DFT results

β1-Cu3Al, +1% uniaxial strain along [111] by DFT (LDA) => density of states within about 0.2 eV of the Fermi energy 0.259 states/eV per atom, mean Fermi speed 11.97 10⁵ m/s, E_strained − E_unstrained 0.968 meV atom⁻¹, stress along the uniaxial loading direction (positive for tension) 2.870 GPa
GaB2NSb2 (P3m1) by PET-MAD-S 1.6 (machine-learned potential) => bulk modulus K 102 GPa
Ti2TaNbNi2Al10 (I4/mmm) by GAM => E_f -0.3 eV per atom
Ta2WVS8 (Imm2) by r²SCAN+D3(BJ) => lattice parameter along the a axis 3.250 Å, b-axis length 24.35 Å, lattice constant c 5.635 Å, density 6.355 g cm⁻³, mean nearest-neighbour distance 2.414 Å, shortest W–neighbor distance in the first coordination shell 2.395 Å
Pb3HfMn2O9 (P-3m1) by rSCAN (remark: doubtful) => effective mass of electrons 0.69 mₑ
AuPS2 (Pm) by rev-vdW-DF2 => min. optical phonon freq. at Γ (imag. as negative) 96.62 1/cm
EuIn2 (Imma), on the lattice of EuCd2 by DFT-PBEsol => net magnetic moment μ 2.4 Bohr magnetons per atom
K4ThSe4 (C2/m) by DFT (LDA) => theoretical minimum direct band gap 1.811 eV
In4Bi (P-3m1) by TM => average volume per atom 26 Å^3/atom
C2Cl4N3P (Cmcm), at 0.5 GPa by HSE06+D3 => distance from nitrogen to the furthest atom in its first coordination sphere 1.331 Å, ΔV/V_0 -5.100 %
MnCu2 (Immm) by PET-OMat-S (machine-learned potential) (remark: doubtful: it relaxed to a cell whose proportions differ from the given one's by over 8%) => min. optical phonon freq. at Γ (imag. as negative) 186.5 1/cm
C2HgN2 (I-42d) by r²SCAN+D3(BJ) => average volume per atom 20 Å^3/atom [experiment: volume 20.90 Å³/atom (diffraction)]
Mn2CoMg (F-43m) by PBEsol+SOC (remark: doubtful) => density of states within about 0.2 eV of the Fermi energy 1.050 states/eV per atom, maximum atom-resolved spin moment 2.757 μB, maximum absolute local orbital moment 0.039 μB
beta-Be3N2 by DFT-PBEsol => effective mass of electrons 0.34 mₑ
CaLaCo2Si4 (Amm2) by r²SCAN+rVV10 => density of states within about 0.2 eV of the Fermi energy 0.569 states/eV per atom
Ni3Cu (Pmmn) by DFT-PBEsol => E_f 0.1 eV per atom
Ba3ScMn2O9 (P-3m1) by hybrid DFT (HSE06) => net magnetic moment μ 0.1 Bohr magnetons per atom
La2NAs (P4/nmm) by DFT-PBEsol => density of states within about 0.2 eV of the Fermi energy 0.158 states/eV per atom
W2TiSe6 (P-6m2) by rVV10 => E_f -0.6 eV per atom
Cu2FeAlO4 (P-3m1) by WC (remark: doubtful: it includes the strain energy of another functional's geometry) => E_f -1.6 eV per atom
NiAu2AgIn2 (R3m) by hybrid DFT (HSE06) => density of states within about 0.2 eV of the Fermi energy 0.399 states/eV per atom
CH4N2O (Pnma) by PET-OMat-S+D3(BJ) (machine-learned potential) (remark: doubtful: it relaxed to a cell whose proportions differ from the given one's by over 8%) => average volume per atom 8 Å^3/atom
Ti5Pd2NiSi8 (Pm), +1% biaxial strain in the (001) plane by DFT (r2SCAN) => distance from nickel to the furthest atom in its first coordination sphere 2.502 Å, perpendicular strain ε_⊥ along the (001) normal -0.857 %
NpF3 (P6_3/m) by DFT-PBEsol => E_f -3.3 eV per atom